[r²SCAN] Ca3BeAl6O13 (space group R3m): calculated density = 2.70 g/cm³, signed distance to the hull of all other phases (positive above) = 135 meV atom⁻¹, cohesive energy (E_coh) = 6.14 eV atom⁻¹
[r²SCAN] Bi3Al5O12 (space group Ia-3d, cubic): max. principal κ_L (300 K, BTE, r2SCAN) = 2.19 W m-1 K-1
[HSE06+D3] potassium dioxide (KO2) (space group C2/c, monoclinic): V/N = 17.5 Å³/atom [experiment: KO2 (I4/mmm): volume 18.16 Å³/atom (diffraction)]
[GGA-PBEsol] Hf4CdGaC2 (space group P-6m2), (0001) surface: surface formation energy = 1.55 J/m2